At the hybrid DFT (HSE06) level, Y₂TiNbGe₂ in P4̄m2 shows an elastic constant C13 of 55.11 GPa, an elastic constant C33 of 172.7 GPa, an elastic constant C44 of 67.33 GPa, a maximum site-projected spin moment of 0.157 Bohr magnetons, a polycrystalline Poisson's ratio ν (Hill average) of 0.246 and a longitudinal sound speed in the polycrystalline material of 5.504 km s⁻¹.
According to r²SCAN+D3(BJ)-ATM, Cs₂TeCl₄Br₂ in I4/mmm has an atomic volume of 33.4 Å^3/atom.
At the PET-MAD-S 1.6 (machine-learned potential) level, VPtAl₂ in P4/mmm shows an atomic volume of 14.2 Å^3/atom.
At the AK13 level, In₅Ga₂N₇ in I4̄m2 shows a harmonic mean of the directional hole effective masses of 0.213 mₑ.
According to HSE06+D3(BJ), TeSePtS₆ in Cm has an atomic volume of 21.1 Å^3/atom.
According to DFT-PBEsol, Sc₂Pd₃In₂ in R3̄m has a DOS within ~0.2 eV of E_F of 0.413 states/eV per atom, a G_VRH of 39.68 GPa, an aggregate Young's modulus Y (VRH) of 106.1 GPa, an elastic constant C11 of 173.8 GPa, an elastic constant C12 of 82.27 GPa and an elastic constant C13 of 65.79 GPa.
According to DFT (r2SCAN), CuNbO₃ in C2/m (+0.8% isotropic strain within the (001) plane) has a maximum distance from O to its first-shell neighbors of 2.071 angstrom and a strain along the (001) plane normal of -0.221 %.
According to DFT (LDA), AgGa₂SbTe₂ in I4̄m2 has an atomic volume of 29.0 Å^3/atom.
According to hybrid DFT (HSE06), wolframite-type NiMoO₄ (uniaxial [100] strain of +1.2%) (remark: not the ground state) has an a of 4.659 angstrom, a unit-cell parameter b of 5.663 angstrom, a c of 4.835 angstrom, a ρ of 5.692 g/cm³, a mean distance to the closest neighbouring atom of 1.850 angstrom and a distance from oxygen to the closest atom in its first coordination shell of 1.771 angstrom.
According to r²SCAN+D3(BJ), RhScAl₂S₆ in R3̄ has an atomic volume of 18.2 Å^3/atom.
According to DFT-PBEsol, LaSb₂B₂N in I4/mmm has an atomic volume of 17.9 Å^3/atom.
At the SCAN level, GaIn3As2BiSb in Cm shows a calculated band gap of 0.00 eV.
At the WC level, BaMgBiF in P4/nmm (+2% isotropic strain within the (001) plane) shows a calculated lowest direct bandgap of 0.980 eV. When unstrained BaMgBiF (LaOAgS-type (1111) tetragonal, P4/nmm) is measured, the band gap is 0.9 eV (powder, diffuse reflectance).
At the mBEEF level, Cs₂PdTe₂ in Immm shows a conduction-band effective mass of 0.67 mₑ.
According to DFT (r2SCAN), SrMg₂Al₂ in I4/mmm (lattice fixed to that of SrMg₂In₂) has a DOS within ~0.2 eV of E_F of 0.468 states/eV per atom.
According to OFR2, W₂Si₃C₅ in R3m has a DOS within ~0.2 eV of E_F of 0.283 states/eV per atom.
According to DFT-PBEsol, LiBeAs in P4/nmm (-1.5% isotropic strain within the (100) plane) has a calculated lowest direct bandgap of 1.143 eV.
According to DFT-PBEsol, Pt₄AgTiCu₄ in Pmmm has a DOS within ~0.4 eV of E_F of 0.524 states/eV per atom, a G_VRH of 70.49 GPa, an aggregate Young's modulus Y (VRH) of 189.4 GPa, a frequency of the highest optical mode at Γ in the computed cell of 267.7 1/cm, a mixing enthalpy with respect to Pmmm Pt₄AgCu₅ and Pmmm Pt₄AgTi₅ of -112.9 meV/atom and a polycrystalline Poisson's ratio ν (Hill average) of 0.344.
According to HSE06+D3(BJ), V₂O₅ in P1̄ (uniaxial [100] strain of -2%) has an E_strain of 0.581 meV/atom and a stress along the uniaxial loading direction (positive for tension) of -0.739 GPa.
According to DFT (LDA), Ti₂SiC in P4/mmm (uniaxial [100] strain of -0.5%) has an atomic volume of 12.5 Å^3/atom.
According to BEEF-vdW, Ta in Pm-3n has a DOS within ~0.2 eV of E_F of 0.937 states/eV per atom.
According to GAM, ZrCo₃B in Pm3̄m has an atomic volume of 11.4 Å^3/atom.
At the DFT-PBEsol level, YAuOS in R3̄m (remark: doubtful: the cell is unstable against strain in DFT) shows an elastic constant C11 of 140.3 GPa, an elastic constant C12 of 122.4 GPa, an elastic constant C13 of 101.5 GPa, an elastic constant C33 of 139.0 GPa and an elastic constant C44 of -28.18 GPa.
According to LAK, ScTaP₂ in R3̄m has a DOS within ~0.2 eV of E_F of 0.353 states/eV per atom and a mean Fermi velocity ⟨v_F⟩ of 5.592 10⁵ m/s.
At the PET-OMat-S (machine-learned potential) level, In₃Ga₃Sb₅As in P3m1 shows a bulk elastic modulus of 40 GPa.
According to DFT-PBEsol, ordered Mg₀.₅Zn₀.₅O in P4/mmm (uniaxial [110] strain of +1.5%) has an atomic volume of 9.6 Å^3/atom.
According to DFT (r2SCAN), MgCd3Te4 in I-42m (remark: without LO-TO splitting) has a top zone-centre optical mode of 248 1/cm.
At the WC level, ordered Hf₀.₂₅Zr₀.₇₅C in Cmmm shows a DOS within ~0.2 eV of E_F of 0.150 states/eV per atom.
At the r²SCANh level, SrCaO2 in R-3m (-4.5% biaxial strain in the (11-20) plane) shows a calculated lowest direct bandgap of 4.721 eV.
According to r²SCAN0, NaInS₂ in P3m1 has a calculated band gap of 3.79 eV. In experiments on NaInS2 (R-3m), the band gap is 2.3 eV.
According to DFT (r2SCAN), ZrV2CuN in P4/mmm (on the lattice of ZrTi2CuN) (remark: without LO-TO splitting) has a top zone-centre optical mode of 617 1/cm.
At the hybrid DFT (HSE06) level, YPd₄Ag in F4̄3m (remark: doubtful: it includes the strain energy of another functional's geometry) shows a formation enthalpy of -0.66 eV/atom.